DFT results

Crystal, Space group, Case, observed, Method, Remark, Result
Hf2CuGe2, "C2/m, no. 12", -, -, r2SCAN+SOC, -, volume 16.7 Å³ per atom
BaIn3Bi(100), "I4mm, no. 107", thickness t = 4.9 Å, -, HSE06 hybrid DFT, doubtful: it includes the strain energy of another functional's geometry, surface energy 0.39 J/m²
YCd2SbO6, R3, "neutral Y vacancy, 40-atom cell, from the pure elements", -, r2SCAN+D3(BJ)-ATM, doubtful: it includes the strain energy of another functional's geometry, defect formation energy 14.52 eV
YPt2Cu, "P4/mmm, no. 123", "neutral yttrium-on-copper antisite defect (Y_Cu), 32 atoms per supercell, pure elements as reference", -, DFT (PBEsol), -, defect formation energy 0.38 eV
Sc2Zr2O7(010), "C2/m, no. 12", thickness t = 8.9 Å, -, DFT (PBEsol), -, ionization potential 6.90 eV
Rb2SiH5F(100), "I4mm, no. 107", thickness t = 11.4 Å, -, r2SCAN meta-GGA, -, calculated smallest direct gap 3.236 eV
Ge2Si5(100), "C2/m, no. 12", 15.7 Å thick hydrogen-passivated film, -, r2SCAN meta-GGA, -, surface energy relative to the bulk and H2 molecules 0.395 J/m²
In6N3PAs2, "P3m1, no. 156", "zinc-on-indium substitution (Zn_In) (site 1 of 6), site fraction 1/18", -, r2SCAN+D4, -, substitution energy -0.13 eV
MgHgZn6SeSTe6, "Cm, no. 8", -, -, HSE06 hybrid DFT, -, energy of formation -0.68 eV per atom
BeCuS2, "P-4m2, no. 115", -, -, HSE06 hybrid DFT, -, calculated band gap 0.00 eV
In9SnBi2, "P4/mmm, no. 123", "neutral tin-on-bismuth antisite defect (Sn_Bi), supercell of 24 atoms", -, DFT (PBEsol), -, density of states within about 0.4 eV of the Fermi level 0.505 states/eV per atom
Hf5AlSn2, C2/c, "neutral Hf vacancy (15-fold site), 32-atom cell", -, HSE06 hybrid DFT, -, density of states within about 0.4 eV of the Fermi level 0.602 states/eV per atom
BaAgAl3, "I4mm, no. 107", -, -, DFT (PBEsol), -, density of states within about 0.4 eV of the Fermi level 0.461 states/eV per atom
Pt2Ni3, "R-3m, no. 166", "cobalt-on-platinum substitution (Co_Pt), site fraction 1/14", -, r2SCAN meta-GGA, -, density of states within about 0.4 eV of the Fermi level 0.868 states/eV per atom; spin polarisation near the Fermi level -62.48 %; net spin moment of the cell 23.04 μB; largest spin moment on one atom 2.054 μB
CoNi2Cu(11-20), "R-3m, no. 166", thickness t = 6.2 Å, -, r2SCAN+rVV10, -, work function 4.50 eV
InS, Pnnm, -, "a = 4.451, b = 10.65, c = 3.946 Å (orthorhombic, single crystal, 275 K, single-crystal X-ray diffraction, on the paper's own axes)", r2SCAN meta-GGA, -, lattice constant a 4.699 Å; lattice constant b 10.67 Å; lattice constant c 3.964 Å
Sr2TiRuO6, Fm-3m, "Ba substituting for Sr, 1 in 8", -, HISS, -, net spin moment of the cell 8 μB; largest spin moment on one atom 1.358 μB
Nb2MoN3, "P-6m2, no. 187", "carbon-on-nitrogen substitution (C_N) (site 2 of 3), site fraction 1/24", -, HISS, doubtful: the cell isn't fully relaxed, density of states within about 0.4 eV of the Fermi level 0.282 states/eV per atom
IrCo(11-20), "P-6m2, no. 187", thickness t = 6.6 Å, -, DFT-LDA, -, net moment 0.96 μB per atom
MgPbSn2Te4, "P2/m, no. 10", "neutral lead-on-tellurium antisite defect (Pb_Te) (next to 1 Mg, 2 Pb and 3 Sn), supercell of 32 atoms", -, r2SCAN meta-GGA, -, mean outward shift of the defect site's first shell of neighbours -0.054 Å; largest shift of a host atom 0.318 Å
K2VCl3F(010), "Immm, no. 71", thickness t = 4.9 Å, -, HSE06 hybrid DFT, not the ground state, mean distance to the nearest neighbour 2.502 Å; distance between the film's outermost nuclei 3.385 Å; shortest distance between two atoms 2.080 Å
Cd2Hg2Zn3Te7, Cm, "neutral Te vacancy (site 5 of 7), 42-atom cell, from the pure elements", -, optB88-vdW, doubtful: it includes the strain energy of another functional's geometry, defect formation energy 0.98 eV
SrRhAs, "P63/mmc, no. 194", "neutral native strontium interstitial (Sr_i), 24 atoms per supercell, pure elements as reference", -, PET-OMat-S (machine-learned potential), -, defect formation energy 2.94 eV
Ti3Pt, Pm-3n, "In substituting for Ti, 1 in 24", -, HSE06 hybrid DFT, -, substitution energy 0.39 eV
Mn3Re3Cd2Ge4, Cmmm, -, -, r2SCAN+rVV10, -, net moment 0.86 μB per atom
In3NSb2(100), "I-4m2, no. 119", thickness t = 4.2 Å, -, r2SCAN+D3(BJ)-ATM, -, work function 4.49 eV
CoNi2Te2(010), "Ibam, no. 72", thickness t = 5.2 Å, -, DFT (PBEsol), -, surface energy 0.49 J/m²
Ta3IrRh2, "P4/mmm, no. 123", "neutral rhodium-on-tantalum antisite defect (Rh_Ta) (next to 8 Rh and 4 Ta), 24 atoms per supercell, pure elements as reference", -, r2SCAN+SOC, doubtful: it includes the strain energy of another functional's geometry, defect formation energy -0.20 eV
Co3Ag4Cu5, "P3m1, no. 156", "cadmium-on-copper substitution (Cd_Cu) (site 2 of 5), Cd doping level: 20%", -, HISS, doubtful, net spin moment of the cell 6.644 μB
RuCo2Rh3Al6, "Pmm2, no. 25", -, -, HISS, -, density of states within about 0.4 eV of the Fermi level 0.119 states/eV per atom
2H-ScCuO2, "P63/mmc, no. 194", -, ScCuO2 (phase not stated): band gap = 3.5 eV, PBEsol+SOC, -, calculated widest gap near the Fermi level 2.321 eV; calculated gap between filled and empty levels 2.321 eV
InGa4NAs4, Cm, -, -, DFT (PBEsol), -, bulk modulus 74 GPa